First-principles data

formula, symmetry, system, measured, theory, remark, result
As2 La1 Rh2 Y1, No. 44, 1/1 SL, -, PBEsol, -, energy of formation -1.11 eV/atom
In1 S1 Sc1 Te2, -, "ultrathin sheet, 2L, parallel, top-layer S over bottom-layer In", -, HSEsol, -, calculated smallest direct gap 1.527 eV
Au2 Cu1 In3 Pd1 Sn1, No. 25, 3/3 SL, -, r²SCAN+SOC, -, calculated band gap 0.00 eV
ordered Hf0.5Zr0.5SnS2Se2, No. 156, 1/1 SL, -, LDA, -, mean electron mass 0.50 m_e
cubic perovskite CsCdBr3, Pm-3m, -, "a = 5.33 Å (diffraction); CsCdBr3 (hexagonal, P63/mmc): density = 4.77 g/cm³", r2SCAN, -, density 4.724 g/cm³; mean distance to the nearest neighbour 3.002 Å; lattice constant a 5.545 Å; mean distance from Br to its 2 nearest neighbours 2.773 Å
ordered YSc0.5In0.5N2, No. 166, 2/2 SL, -, LDA, -, energy of formation -1.61 eV/atom
Mo4 Ta1 W1, No. 65, 1/1 SL, -, r2SCAN, -, mean distance from Ta to its 8 nearest neighbours 2.775 Å
Ag1 Cl2 Na1, No. 123, 1/1 SL, -, r2SCAN, -, mean electronic relative permittivity 3.531; long-wavelength refractive index (mean over directions) 1.879
ordered In0.5Ga0.25Al0.25As, No. 25, -, -, LDA, doubtful: the gap is so narrow that the bands may be inverted, mean electron mass 0.03 m_e
ZrNbCN, P4/mmm, 1 + 1 superlattice, -, PBE, -, volume 11.7 Å³/atom
WN, P63/mmc, -, WN (P-6m2): volume = 10.23 Å³/atom (diffraction), optB88-vdW, -, volume 10.3 Å³/atom
Hf1 Se1 Te1, No. 12, -, -, r²SCAN+D3(BJ)-ATM, doubtful: it includes the strain energy of another functional's geometry, energy of formation -1.25 eV/atom
ordered Ga0.5Al0.5Sb0.5As0.5, No. 6, 1/1 SL, -, PBE, -, energy of formation -0.26 eV/atom
In1 Se1, -, "ultrathin sheet, 2L, θ = 180°, Se-over-hollow registry", -, LDA (VWN), -, calculated smallest direct gap 0.946 eV
Co3 Ge2, No. 187, -, -, PET-OMat-S (machine-learned potential), -, volume 13.0 Å³/atom
Ag1 Al1, No. 51, 1/1 SL, -, r2SCAN, -, density of states within about 0.4 eV of the Fermi level 0.252 states/eV per atom
Ag1 Cu2 Sn1, No. 156, -, -, PBEsol, -, density 8.984 g/cm³; mean distance to the nearest neighbour 2.586 Å; lattice constant a 3.000 Å; lattice constant c 8.388 Å; mean distance from Sn to its 12 nearest neighbours 2.944 Å
Zr2N, P42/mnm, -, -, LDA, -, density of states within about 0.4 eV of the Fermi level 0.519 states/eV per atom
S1 Se1 W1, -, ultrathin sheet, -, HSE06, doubtful, ionization energy 6.18 eV
Al3Ga3P4As2, Cm, 2 + 2 superlattice, -, PBE0@PBE, -, calculated band gap 2.72 eV
ZrS2, -, "sheet, two layers, parallel, S over Zr", -, PET-MAD-S 1.6+D3(BJ) (machine-learned potential), -, binding energy of the two layers 0.315 J/m²
NbMoCr2Al2C2, P3m1, 1 + 1 superlattice, -, PET-OMat-S (machine-learned potential), -, energy of formation -0.25 eV/atom
ordered Zr0.5Ti0.5CrN2, No. 123, 1/1 SL, -, PBE, -, density of states within about 0.4 eV of the Fermi level 0.380 states/eV per atom; spin polarisation near the Fermi level 7.19 %; largest spin moment on one atom 2.580 μB
Br2 Cd1, -, "ultrathin sheet, 2L, θ = 0°, Br aligned over a deeper Br atom", -, LDA, -, ionization energy 7.22 eV